Calculated properties

When HfSnO4 (Cmmm) (at 300 K) is calculated with r²SCAN, the phonon thermal conductivity is 33 W/mK, the κ_lat without phonon-isotope scattering is 34 W/mK, the κ_lat (grain size 100 nm) is 18 W/mK, the thermal diffusivity of the lattice is 13 mm²/s, the constant-volume volumetric heat capacity ρc_v is 2.54 MJ/(m³ K) and the heat-capacity-weighted phonon–phonon linewidth in per cent of frequency is 1.0.
We ran r2SCAN+U on NiV2O6 (#2) (T = 600 K) and found that its a-axis lattice thermal conductivity is 3.3 W/mK, its LTC along the b-axis is 3.0 W/mK and its c-axis phonon thermal conductivity k_ph is 3.4 W/mK.
We ran r2SCAN+U on spinel Co2SiO4 (T = 600 K) and found that its phonon thermal conductivity is 8.6 W/mK, its κ_lat without phonon-isotope scattering is 8.7 W/mK, its κ_lat (grain size 100 nm) is 6.2 W/mK, its thermal diffusivity of the lattice is 2.2 mm²/s, its constant-volume volumetric heat capacity ρc_v is 3.87 MJ/(m³ K) and its heat-capacity-weighted phonon–phonon linewidth in per cent of frequency is 2.8.
We ran r2SCAN+rVV10 on NaGaTe2 (#140) (T = 300 K) and found that its phonon thermal conductivity is 1.1 W/mK, its κ_lat without phonon-isotope scattering is 1.1 W/mK, its κ_lat (grain size 100 nm) is 0.93 W/mK, its thermal diffusivity of the lattice is 0.76 mm²/s, its constant-volume volumetric heat capacity ρc_v is 1.42 MJ/(m³ K) and its heat-capacity-weighted phonon–phonon linewidth in per cent of frequency is 5.6.
When Ba2Sn3O8 (#12) (T = 600 K) is calculated with r²SCAN, the phonon thermal conductivity is 3.3 W/mK, the κ_lat without phonon-isotope scattering is 3.3 W/mK, the κ_lat (grain size 100 nm) is 2.4 W/mK, the thermal diffusivity of the lattice is 1.4 mm²/s, the constant-volume volumetric heat capacity ρc_v is 2.40 MJ/(m³ K) and the heat-capacity-weighted phonon–phonon linewidth in per cent of frequency is 3.9.
We ran r2SCAN+rVV10 on 2H-MoSe2 (#194) (T = 300 K) and found that its phonon thermal conductivity is 34 W/mK, its κ_lat without phonon-isotope scattering is 37 W/mK, its κ_lat (grain size 100 nm) is 14 W/mK, its thermal diffusivity of the lattice is 18 mm²/s, its constant-volume volumetric heat capacity ρc_v is 1.84 MJ/(m³ K) and its heat-capacity-weighted phonon–phonon linewidth in per cent of frequency is 0.30. In experiments on it, the thermal conductivity is 35 W/(m K) (in the basal plane, 295 K, time-domain thermoreflectance).
When Ca2ZnO3 (#36) (T = 300 K) is calculated with r²SCAN, the a-axis lattice thermal conductivity is 7.8 W/mK, the LTC along the b-axis is 8.8 W/mK and the c-axis phonon thermal conductivity k_ph is 18 W/mK.
We ran r²SCAN on CaYbH2Cl2 (#99) (T = 300 K) and found that its a-axis lattice thermal conductivity is 3.7 W/mK, its LTC along the b-axis is 3.7 W/mK and its c-axis phonon thermal conductivity k_ph is 1.2 W/mK.
We ran r2SCAN+U on AlVW2O8 (#13) (T = 300 K) and found that its a-axis lattice thermal conductivity is 13 W/mK, its LTC along the b-axis is 10 W/mK and its c-axis phonon thermal conductivity k_ph is 11 W/mK.
We ran r2SCAN+rVV10 on MnPtSe4 (C2/m) (at 300 K) and found that its a-axis lattice thermal conductivity is 5.2 W/mK, its LTC along the b-axis is 24 W/mK and its c-axis phonon thermal conductivity k_ph is 15 W/mK.
When MgMnSnO4 (#74) (T = 300 K) is calculated with r2SCAN+U, the a-axis lattice thermal conductivity is 16 W/mK, the LTC along the b-axis is 20 W/mK and the c-axis phonon thermal conductivity k_ph is 16 W/mK.
We ran r²SCAN on Mn3TiSe6 (R3) (at 300 K) (remark: metallic, and in good metals electrons carry most of the heat; the lattice part leaves out scattering by electrons, so may be too high) and found that its phonon thermal conductivity is 1.9 W/mK, its κ_lat without phonon-isotope scattering is 2.0 W/mK, its κ_lat (grain size 100 nm) is 1.5 W/mK, its thermal diffusivity of the lattice is 1.0 mm²/s, its constant-volume volumetric heat capacity ρc_v is 1.86 MJ/(m³ K) and its heat-capacity-weighted phonon–phonon linewidth in per cent of frequency is 3.2.
When CaScGaS4 (#74) (T = 300 K) is calculated with r²SCAN, the phonon thermal conductivity is 7.6 W/mK, the κ_lat without phonon-isotope scattering is 7.7 W/mK, the κ_lat (grain size 100 nm) is 4.4 W/mK, the thermal diffusivity of the lattice is 4.5 mm²/s, the constant-volume volumetric heat capacity ρc_v is 1.71 MJ/(m³ K) and the heat-capacity-weighted phonon–phonon linewidth in per cent of frequency is 1.5.
We ran r²SCAN on Ti3Ni4Bi4 (I-42m) (at 300 K) and found that its phonon thermal conductivity is 7.9 W/mK, its κ_lat without phonon-isotope scattering is 8.0 W/mK, its κ_lat (grain size 100 nm) is 3.8 W/mK, its thermal diffusivity of the lattice is 4.0 mm²/s, its constant-volume volumetric heat capacity ρc_v is 1.99 MJ/(m³ K) and its heat-capacity-weighted phonon–phonon linewidth in per cent of frequency is 0.50.
We ran r2SCAN+rVV10 on La4N2Se3 (#15) (T = 600 K) and found that its a-axis lattice thermal conductivity is 1.3 W/mK, its LTC along the b-axis is 1.5 W/mK and its c-axis phonon thermal conductivity k_ph is 1.3 W/mK.
We ran r2SCAN+rVV10 on BaCa3Se4 (#194) (T = 300 K) and found that its a-axis lattice thermal conductivity is 5.1 W/mK, its LTC along the b-axis is 5.1 W/mK and its c-axis phonon thermal conductivity k_ph is 4.0 W/mK.
We ran r2SCAN+rVV10 on Sr5Sn2As6 (#55) (T = 600 K) and found that its a-axis lattice thermal conductivity is 0.77 W/mK, its LTC along the b-axis is 0.76 W/mK and its c-axis phonon thermal conductivity k_ph is 1.5 W/mK.
When Mg4TiN4 (#2) (T = 600 K) is calculated with r²SCAN, the a-axis lattice thermal conductivity is 6.1 W/mK, the LTC along the b-axis is 6.3 W/mK and the c-axis phonon thermal conductivity k_ph is 6.1 W/mK.
When AuRhSnS3 (Cmcm) (at 300 K) is calculated with r²SCAN (remark: metallic, and in good metals electrons carry most of the heat; the lattice part leaves out scattering by electrons, so may be too high), the phonon thermal conductivity is 1.4 W/mK, the κ_lat without phonon-isotope scattering is 1.4 W/mK, the κ_lat (grain size 100 nm) is 1.1 W/mK, the thermal diffusivity of the lattice is 0.77 mm²/s, the constant-volume volumetric heat capacity ρc_v is 1.85 MJ/(m³ K) and the heat-capacity-weighted phonon–phonon linewidth in per cent of frequency is 4.8.
We ran r²SCAN on In6IrO12 (#148) (T = 300 K) and found that its a-axis lattice thermal conductivity is 3.1 W/mK, its LTC along the b-axis is 3.1 W/mK and its c-axis phonon thermal conductivity k_ph is 4.7 W/mK.
When BaLa2WO7 (#14) (T = 300 K) is calculated with r²SCAN, the a-axis lattice thermal conductivity is 2.2 W/mK, the LTC along the b-axis is 2.4 W/mK and the c-axis phonon thermal conductivity k_ph is 2.2 W/mK.
When CaSc2VO6 (P1) (at 300 K) is calculated with r2SCAN+U, the phonon thermal conductivity is 5.8 W/mK, the κ_lat without phonon-isotope scattering is 5.8 W/mK, the κ_lat (grain size 100 nm) is 3.9 W/mK, the thermal diffusivity of the lattice is 2.1 mm²/s, the constant-volume volumetric heat capacity ρc_v is 2.72 MJ/(m³ K) and the heat-capacity-weighted phonon–phonon linewidth in per cent of frequency is 3.0.
When ZnMoN2 (#194) (T = 600 K) is calculated with r²SCAN, the a-axis lattice thermal conductivity is 8.4 W/mK, the LTC along the b-axis is 8.4 W/mK and the c-axis phonon thermal conductivity k_ph is 3.0 W/mK.
When Cs4Mg3H10 (#64) (T = 300 K) is calculated with r²SCAN, the a-axis lattice thermal conductivity is 2.8 W/mK, the LTC along the b-axis is 1.6 W/mK and the c-axis phonon thermal conductivity k_ph is 1.4 W/mK.